## Zr3HfO8 (space group P1, #1)
DFT (PBE) results
lattice constant a: 5.179 Å
unit cell dimension b: 5.231 Å
cell parameter along the c axis: 5.365 Å
ρ_calc: 6.723 g/cc
⟨dNN⟩: 2.091 Å
shortest Zr–neighbor distance in the first coordination shell: 2.057 Å

## Cr3TiO6 (space group R3, #146)
LDA+U results
remark: doubtful
net magnetic moment μ: 0.2 μB per atom

## L10 FeCo (space group P4/mmm, #123), P = 7.5 GPa
PET-OMat-S (machine-learned potential) results
cell volume per atom: 11 Å3/atom
observed: FeCo (Pm-3m) at ambient pressure: volume 11.66 Å³/atom (diffraction)

## Ni3Pt3CoMn (space group P-4m2, #115), -2.25% equibiaxial strain in (001), other strain components zero
DFT (LDA) results
density of states within about 0.2 eV of the Fermi energy: 1.392 states/eV per atom
near-EF spin polarization: 40.67 %
highest spin magnetic moment among all atomic sites: 2.594 Bohr magnetons
E_strain: 22.34 meV per atom
mean biaxial stress (tension positive): -14.10 GPa